Computed values

| crystal | symmetry | case | functional | remark | result | experimental value |
|---|---|---|---|---|---|---|
| Sn5Se4Te | #12 | - | PET-OMat-S (machine-learned potential) | without LO-TO splitting | top optical phonon 126 cm⁻¹ | - |
| AuTeI | #14 | +3% (010) biaxial strain | PBE+D3(BJ) | - | lattice constant a 7.254 Å; lattice constant b 7.303 Å; lattice constant c 7.644 Å; density 7.689 g/cm³; mean distance to the nearest neighbour 2.688 Å; shortest distance from Te to its first shell of neighbours 2.674 Å | AuTeI (P21/c): a = 7.313, b = 7.624, c = 7.255 Å (crystal structure determination, on the paper's own axes) |
| hexagonal LaCl3 | - | -2.4% (0001) biaxial strain | HSE | - | calculated smallest direct gap 5.872 eV | unstrained LaCl3 (P63/m): optical gap = 6.53 eV (10 K, luminescence excitation spectrum) |
| ZrWS4 | #187 | - | DFT-LDA | doubtful | density of states within about 0.2 eV of the Fermi level 0.184 states/eV per atom | - |
| wurtzite AlN | P63mc | -1.5% biaxial strain in the (0001) plane | r2SCAN+rVV10 | - | volume 10.1 Å³ per atom | unstrained AlN (P63mc): volume = 10.43 Å³/atom (diffraction) |
| Ho2MnSi3 | #191 | - | GGA-PBE | - | volume 18.6 Å³ per atom | - |
| Hg2Ca2AsSb | #99 | - | rSCAN | - | density of states within about 0.2 eV of the Fermi level 0.158 states/eV per atom | - |
| Ga5PAs4 | #160 | - | r²SCAN | - | calculated band gap 1.13 eV | Ga5PAs4 (alloy, F-43m): band gap = 1.62 eV (300 K) |
| rock-salt YAs | - | pressurized to 1.5 GPa | PET-OMAD-S (machine-learned potential) | without LO-TO splitting | top optical phonon 187 cm⁻¹ | - |
| rutile GeO2 | P42/mnm | - | GGA-PBEsol | doubtful | energy relative to the P6222 structure -213.7 meV/atom | - |
| CoTa2O6 | C2/m | - | GGA-PBEsol | - | energy of formation -2.32 eV per atom | - |
| CuGaSeTe | I212121 | +2% biaxial strain in the (001) plane | DFT-LDA | - | volume 23.7 Å³ per atom | - |